* TcRuSi [I4mm], spin-orbit: if heavy: anisotropic Eliashberg theory in r²SCAN superconducting transition temperature from anisotropic Eliashberg theory in r2SCAN, including any correction for spin-orbit coupling 7.3 K
* Sc₄TaN₅ [I4/m], double counting: following, bands: r2scan, kelvin: 600, wavelength: 633: r²SCAN+DMFT at 600 K with no U on the anions paramagnetic gap from the DMFT optics calculation 0.0 eV, DMFT reflectance at 633 nm 59 %, absorption coefficient at a wavelength of 633 nm from dynamical mean-field theory 32.7 per μm, optical spectral weight ratio SW_DMFT/SW_band (0.5 eV cutoff) 101 %, DMFT solar absorptance of a flat metal surface 42 %, visible light transmittance of a 10 nm film (DMFT) 85 %
* Be₄SiAs₂Se₃ [I4̄m2], temperature: 300, mass of: Be, mass: 28.0: Boltzmann equation in PET-MAD, on a structure that the potential relaxed and DFT didn't, with Be's mass set to 28 average κL at 300 K (MLIP, BTE, one element's mass modified) 47.26 W m-1 K-1, largest eigenvalue of the κl tensor at 300 K (Peierls–Boltzmann equation, machine-learned force field, mass of one species rescaled) 54.11 W m-1 K-1, lattice thermal conductivity along the least conductive direction at 300 K (BTE, machine-learned potential, atomic mass of one element changed) 33.55 W m-1 K-1, lattice thermal conductivity anisotropy ratio κ_max/κ_min at 300 K (BTE, machine-learned potential, one element's mass changed) 1.61, average κL at 300 K without isotope scattering (MLIP, BTE, one element's mass altered) 51.13 W m-1 K-1, mean frequency-normalised phonon broadening at 300 K from Boltzmann transport using an ML force field with one element's atomic mass artificially changed 0.37 %
* CuScS₂ [P3m1]: DFT-HSE06 computed direct gap Eg^dir 2.67 eV [experimental value: smallest direct gap = 2.3 eV (optical absorption)]
* ZrMoTe2S2 [P-3m1]: rev-vdW-DF2 mass density 5.88 g/cm³, E_hull (compound itself excluded from the hull) 12 meV atom⁻¹, DOS(EF) 0.13 per eV per atom
* ordered W₀.₈₇₅Mo₀.₁₂₅Te₂ [Pm]: r²SCAN+rVV10 κ-weighted median phonon MFP (r2SCAN, BTE, 300 K) 76.0 nm, four-phonon contribution to the total scattering rate of heat-carrying phonons at 300 K (BTE, r2SCAN) 2.0 %
* V2P2O7 [C2/c]: a learned potential, Reuss's bound at 300 K, on a structure that the potential relaxed and DFT didn't Reuss bulk modulus at 300 K from a machine-learning interatomic potential 123.5 GPa
* Ca₃La₇Ce₃N₁₃ [R3]: DFT-r2SCAN magnetic moment 0.00 μ_B/atom
* CaBi₂ [I4₁/amd]: r²SCAN+rVV10 magnetic moment 0.00 μ_B/atom
* Hf₂V₂O₉ [Cmce], temperature: 300: Boltzmann equation in the hybrid HSE06 direction-averaged lattice thermal conductivity κ_lat at 300 K from the HSE06 phonon BTE 3.76 W m-1 K-1, LTC in the most thermally resistive direction at 300 K from the phonon Boltzmann equation at the HSE06 level 3.37 W m-1 K-1, HSE06 Boltzmann-transport lattice thermal conductivity anisotropy (highest/lowest direction) at 300 K 1.26, average fractional linewidth Γ/ω at T = 300 K from the HSE06 phonon BTE 2.66 %, proportion of lattice thermal conductivity due to interband phonon tunnelling at 300 K (Boltzmann transport, HSE06) 13.00 %
* CaPd₃O₆ [Cmmm]: harmonic phonons in HSE06 (with r²SCAN's Born charges) minimum Γ-point optical mode frequency with the HSE06 hybrid functional (imaginary modes negative) 149 cm^-1, highest Γ-point phonon frequency without LO-TO splitting (HSE06) 693 cm^-1, lowest phonon frequency at cell-doubling wavevectors (HSE06, negative if imaginary) 77 cm^-1, wavenumber of the largest imaginary mode at the HSE06 level (written as negative, 0 if absent) 0 cm^-1, phonon ω_max (HSE06) 723 cm^-1, average vibrational frequency calculated with the HSE06 hybrid functional 403 cm^-1
* PtIrTeSe₃ [P2/m]: DFT-HSE06 computed direct gap Eg^dir 0.37 eV